{"compound": "Al3B2P3Sb2", "space_group": "R3m", "system": "at 4 GPa", "method": "DFT-PBE", "N(E) within ~0.2 eV of EF [states/eV per atom]": 0.121}
{"compound": "zinc-blende ZnS", "space_group": "F-43m", "experiment": "highest zone-centre phonon = 278 cm⁻¹ (at 16 K, by Raman scattering)", "method": "DFT-PBEsol", "remark": "without LO-TO splitting", "ω_max(Γ) [cm-1]": 280}
{"compound": "CoAgSi2", "space_group": "Pmn21", "method": "DFT-r2SCAN", "N(E) within ~0.2 eV of EF [states/eV per atom]": 0.368}
{"compound": "GeO2", "space_group": "C2221", "experiment": "GeO2 (P42/mnm): volume = 9.26 Å³/atom (diffraction)", "method": "DFT-PBEsol", "volume per atom [A^3/atom]": 16.4}
{"compound": "GeSiO4", "space_group": "P21", "system": "+1% biaxial strain in the (001) plane", "method": "HSE06@PBE", "theoretical Eg^dir [eV]": 6.248}
{"compound": "Co2Cu", "space_group": "P-3m1", "system": "(0001) in-plane biaxial strain of +1.5%", "method": "PET-OMat-S (machine-learned potential)", "elastic strain energy [meV/atom]": 5.704, "mean in-plane stress σ∥ (positive = tensile) [GPa]": 5.287}
{"compound": "MnFe3Pd4", "space_group": "I4/mmm", "method": "PET-OMat-S (machine-learned potential)", "remark": "without LO-TO splitting", "ω_max(Γ) [cm-1]": 250}
{"compound": "MgSiNSb", "space_group": "P3m1", "system": "+1% uniaxial strain along [0001]", "method": "DFT-PBEsol", "lowest q = 0 optical phonon frequency ν_opt (minus sign if imaginary) [cm-1]": 108.4}
{"compound": "BaSrTi2S6", "space_group": "P-6m2", "method": "DFT-PBEsol", "theoretical electronic band gap [eV]": 0.00}
{"compound": "rock-salt GeS", "space_group": "Fm-3m", "system": "at 7.5 GPa", "experiment": "GeS (Pnma) at ambient pressure: volume = 20.48 Å³/atom (diffraction)", "method": "PET-OMat-S (machine-learned potential)", "volume per atom [A^3/atom]": 18.2}
{"compound": "IrAgCd4In2", "space_group": "R3m", "method": "DFT-PBE", "N(E) within ~0.2 eV of EF [states/eV per atom]": 0.352}
{"compound": "WHf3O8", "space_group": "Cmmm", "method": "MACE-MPA-0 (machine-learned potential)", "K0 [GPa]": 198}
{"compound": "Sr2FeSb2O6", "space_group": "I4/mmm", "method": "PBE+U", "net spin moment [μ_B/atom]": 0.00}
{"compound": "4H-Ge", "space_group": "P63/mmc", "system": "+5.4% shear strain between [1-100] and [11-20]", "method": "DFT-r2SCAN", "elastic strain energy [meV/atom]": 11.92, "shearing stress [GPa]": 2.975}
{"compound": "Ag3Cu2NiSb2", "space_group": "Amm2", "method": "DFT-PBE", "N(E) within ~0.2 eV of EF [states/eV per atom]": 0.357}
{"compound": "CuNbO3", "space_group": "R-3c", "system": "(0001) in-plane biaxial strain of +1%", "experiment": "unstrained CuNbO3 (C2/m): smallest direct gap = 2.09 eV (powder, diffuse reflectance)", "method": "DFT-HSE06", "theoretical Eg^dir [eV]": 1.405}
{"compound": "NaCl-type NaI", "experiment": "NaI (Fm-3m): highest zone-centre phonon = 115 cm⁻¹ (film, far-infrared transmission)", "method": "DFT-PBEsol", "remark": "without LO-TO splitting", "ω_max(Γ) [cm-1]": 118}
{"compound": "Sc2Ge2Te5", "space_group": "P-3m1", "method": "rev-vdW-DF2", "electron band mass [m_e]": 0.50}
{"compound": "rammelsbergite (NiAs2)", "space_group": "Pnnm", "system": "+3.6% uniaxial strain along [010]", "method": "PET-OMat-S (machine-learned potential)", "lowest q = 0 optical phonon frequency ν_opt (minus sign if imaginary) [cm-1]": 117.3}
{"compound": "WReO6", "space_group": "P4/mmm", "method": "WC", "N(E) within ~0.2 eV of EF [states/eV per atom]": 0.170}
{"compound": "InGaO3", "space_group": "Cm", "experiment": "InGaO3 (P63/mmc): volume = 11.42 Å³/atom (diffraction)", "method": "SevenNet-l3i5+D3(BJ) (machine-learned potential)", "volume per atom [A^3/atom]": 12.2}
{"compound": "Sr2MnAl3O8", "space_group": "P21", "method": "PBE+U", "largest atomic spin magnetic moment [μB]": 3.770}
{"compound": "gamma-Li3PO4", "system": "(001) in-plane biaxial strain of -2%", "experiment": "unstrained Li3PO4 (Pnma): optical gap = 8.16 eV (single crystal, 293 K, optical absorption edge at K = 100 cm-1)", "method": "PBEsol+D3", "theoretical Eg^dir [eV]": 5.961}
{"compound": "ordered AlSb0.25As0.75", "space_group": "Amm2", "method": "SevenNet-l3i5 (machine-learned potential)", "G_VRH [GPa]": 28.38, "E_VRH [GPa]": 73.54}